1. CaSn [Cmcm]: PET-OMAD-S (machine-learned potential) enthalpy of formation -0.7 eV atom⁻¹ [lab value: formation enthalpy = -38 kcal/mol, or -0.824 eV/atom (298 K)]
2. TiMoCu₂ [Pmmm]: vdW-DF2 enthalpy of formation 0.1 eV atom⁻¹
3. fluorite-type AuGa₂: PBE+D3(BJ) enthalpy of formation -0.2 eV atom⁻¹
4. SiTaC₂ [R-3m]: r2SCAN enthalpy of formation 0.1 eV atom⁻¹
5. Al₃P₂N [P3m1]: LDA enthalpy of formation -0.7 eV atom⁻¹
6. Co₃NiAl₄ [Im-3m]: PBEsol enthalpy of formation -0.6 eV atom⁻¹
7. LuAuGe [P63mc]: PBE enthalpy of formation -0.8 eV atom⁻¹
8. lanthanum chloride (LaCl₃) [Fm-3m]: PET-OMat-S (machine-learned potential) enthalpy of formation -2.2 eV atom⁻¹ [lab value: LaCl3 (P63/m): formation enthalpy = -1072 kJ/mol, or -2.778 eV/atom (powder, average of published experimental values)]
9. Mg₄Se₃S [Pm-3m]: r2SCAN enthalpy of formation -1.5 eV atom⁻¹
10. NbRu2Al [P4/mmm]: PBEsol enthalpy of formation -0.6 eV atom⁻¹
11. Mo₃NbN₄ [P4/mmm]: r2SCAN+D3(BJ)-ATM enthalpy of formation -0.4 eV atom⁻¹
12. Li₂AgGe [F-43m]: MS2 (remark: doubtful: it includes the strain energy of another functional's geometry) enthalpy of formation -0.3 eV atom⁻¹